Calculated properties

CoCr3S6 in R-3, No. 148 by r²SCAN → computed bandgap energy 0.13 eV
LiMg2InTe4 in I-42m, No. 121 by r²SCAN+rVV10 → computed bandgap energy 2.25 eV
L12 Mn3Ge by PBE → computed bandgap energy 0.00 eV [observed: Mn3Ge (phase not stated): band gap 0 eV (a metal, no gap)]
CsLi2CoH6 in Cmmm, No. 65 by PBE → computed bandgap energy 1.70 eV
KBaBi in P-62m, No. 189 by HSE06 → computed bandgap energy 0.52 eV
NaSrBiO3 in P31 by HSE06 → computed bandgap energy 3.55 eV
Li4BeTeBr4 in P3m1, No. 156 by HSE06 → computed bandgap energy 3.94 eV
MnSnO4 in P21212, No. 18 by r²SCAN+U → computed bandgap energy 1.55 eV
MgGeO3 ilmenite by PBE0 → computed bandgap energy 6.74 eV [observed: MgGeO3 (Pbca): optical gap 5.68 eV (polycrystal, 295 K, diffuse reflectance)]
RbNaCdTe2 in I-4m2, No. 119 by HSE06 → computed bandgap energy 1.85 eV
SrSO4 in Cmcm, No. 63 by DD-r²SCANH with spin-orbit coupling → computed bandgap energy 10.28 eV
CuAu-ordered CuGaTe2 by HSE06 with spin-orbit coupling → computed bandgap energy 0.45 eV [observed: CuGaTe2 (chalcopyrite, I-42d): band gap 1.24 eV]
Tl3VO4 in R3m, No. 160 by HSE06 → computed bandgap energy 3.47 eV
Cs2MgSn in Cmcm, No. 63 by r²SCAN → computed bandgap energy 0.10 eV
Li3VTe2O9 in P-1, No. 2 by r²SCAN+U → computed bandgap energy 2.60 eV
YTh2S4 in P4/mmm, No. 123 by r²SCAN → computed bandgap energy 0.00 eV
LiSbS2 in Pnma, No. 62 by DD-r²SCANH with spin-orbit coupling → computed bandgap energy 2.63 eV
NiFe2O4 in Pmma, No. 51 by r²SCAN → computed bandgap energy 0.88 eV
HoOF in R-3m, No. 166 by HSE06 (remark: 4f levels left out) → computed bandgap energy 6.79 eV
Li3CoMnO5 in C2/m, No. 12 by r²SCAN+U → computed bandgap energy 2.42 eV
LiMnSb in P4/nmm by r²SCAN → computed bandgap energy 0.91 eV
MnTiO4 in Pmn21 by r²SCAN → computed bandgap energy 1.39 eV
LiNbO3 in Cmme, No. 67 by HSE06 → computed bandgap energy 4.88 eV [observed: LiNbO3 (R3c): optical gap 3.68 eV (direct, stoichiometric composition)]
Ba2SbTe in C2/m, No. 12 by HSE06 → computed bandgap energy 0.49 eV